Simulation summary

Experimentally, TaS2 (hexagonal) has a formation enthalpy of -354 kJ/mol (298 K).
Q: What does LDA give for 3R-tantalum disulfide (remark: doubtful: it includes the strain energy of another functional's geometry)?
A: The energy of formation is -1.23 eV per atom.

Q: What does PBE give for orthorhombic TiVGe4 (F222)?
A: The energy of formation is -0.29 eV per atom.

Q: What does SevenNet-0 (machine-learned potential) give for a two-dimensional (2D) nanosheet of monoclinic Pb2SnGeS4 (Pm) (1 layer) (remark: doubtful: it includes the strain energy of another functional's geometry)?
A: The energy of formation is -0.40 eV per atom.

Q: What does PET-OMat-S (machine-learned potential) give for a two-dimensional (2D) nanosheet of monoclinic BiSbTe3 (Cm) (1 layer) (remark: doubtful: it includes the strain energy of another functional's geometry)?
A: The energy of formation is -0.07 eV per atom.

Task: estimate the LAK result for orthorhombic Ru3RhCo2Al6 (Cmmm) (remark: doubtful: it includes the strain energy of another functional's geometry).
Answer: energy of formation -0.73 eV per atom

Task: estimate the LDA result for a two-dimensional (2D) nanosheet of ZrSnSeS3.
Answer: energy of formation -0.91 eV per atom

Task: estimate the PBE result for TiSiC2 (P63mc).
Answer: energy of formation -0.10 eV per atom

In experiments on GaSe (P-6m2), the formation enthalpy is -159 kJ/mol (298 K).
Task: estimate the r²SCAN+D3(BJ) result for gamma-gallium selenide (R3m) (remark: doubtful: it includes the strain energy of another functional's geometry).
Answer: energy of formation -0.69 eV per atom

Q: What does PW91 give for Al3GaO6 (R3) (remark: doubtful: it includes the strain energy of another functional's geometry)?
A: The energy of formation is -2.74 eV per atom.

Task: estimate the PBEsol result for CoRu3Si8 (Pm-3m) (remark: doubtful: it includes the strain energy of another functional's geometry).
Answer: energy of formation -0.38 eV per atom

Task: estimate the SevenNet-l3i5 (machine-learned potential) result for GaAl4As5 (R3m).
Answer: energy of formation -0.48 eV per atom

Q: What does MACE-MPA-0 (machine-learned potential) give for SrHfCO (R3m)?
A: The energy of formation is -1.48 eV per atom.

Experimentally, TiSi (orthorhombic, Pnma) has a formation enthalpy of -39.2 kcal/mol.
Task: estimate the PBEsol result for orthorhombic titanium monosilicide (Cmmm).
Answer: energy of formation -0.62 eV per atom

Q: What does LDA give for a sheet of W2MoS3Se3 (Cm) (1 layer) (remark: doubtful: it includes the strain energy of another functional's geometry)?
A: The energy of formation is -0.82 eV per atom.

Q: What does r²SCAN give for Pb2SSe (P4/mmm) (remark: doubtful: it includes the strain energy of another functional's geometry)?
A: The energy of formation is -0.68 eV per atom.

Task: estimate the MACE-MPA-0 (machine-learned potential) result for HfTiN2 (P-3m1).
Answer: energy of formation -1.47 eV per atom

When CuSbS2 (Pnma) is measured, the formation enthalpy is -119 kJ/mol (298 K, EMF).
Q: What does r²SCAN give for chalcostibite CuSbS2 (Pnma)?
A: The energy of formation is -0.34 eV per atom.

Q: What does LDA give for ScVGe4 (F222) (remark: doubtful: it includes the strain energy of another functional's geometry)?
A: The energy of formation is -0.36 eV per atom.

Task: estimate the PBE+D3(BJ) result for trigonal Al4TeSSe2 (P3m1).
Answer: energy of formation -0.59 eV per atom

Q: What does PBEsol give for a sheet of GaBiSb6Se4Te8?
A: The energy of formation is -0.16 eV per atom.

Task: estimate the LDA result for 2H-CuInO2 (P63/mmc) (remark: doubtful: it includes the strain energy of another functional's geometry).
Answer: energy of formation -1.37 eV per atom

Q: What does PET-MAD-S 1.6 (machine-learned potential) give for monoclinic Ge5C7 (Cm)?
A: The energy of formation is 0.81 eV per atom.

Task: estimate the PBE+D3(BJ) result for FeOCl-type titanium nitride iodide.
Answer: energy of formation -1.33 eV per atom

Q: What does PBEsol give for Zr2SiGe (Pmn21)?
A: The energy of formation is -0.96 eV per atom.